Computed values

crystal  space group  system  theory  lowest optical phonon at the zone centre (negative if imaginary) [cm⁻¹]  mean lattice thermal conductivity at 300 K [W/(m K)]  lattice thermal conductivity across the c axis at 300 K [W/(m K)]  lattice thermal conductivity along the c axis at 300 K [W/(m K)]  mean lattice thermal conductivity at 300 K with a single isotope of each element [W/(m K)]  experiment
β-cristobalite silica  I-42d, tetragonal  at 8 GPa  DFT (PBEsol)  215.4  27.67  26.61  29.78  27.79  SiO2 (P3121) at ambient pressure: thermal conductivity = 10.4 W/(m K) (single crystal, along c, 300 K, TPRC recommended value from compiled measurements); SiO2 (amorphous, vitreous silica) at ambient pressure: thermal conductivity = 1.38 W/(m K) (298 K); SiO2 (quartz, P3121) at ambient pressure: thermal conductivity = 0.0621 W/(cm K) (single crystal, in the basal plane, 300 K, recommended values, high purity)
Al2BP3  P3m1, trigonal  under biaxial strain of -1.6% in the (0001) plane  DFT (PBEsol)  86.00  36.69  37.96  34.17  36.90  -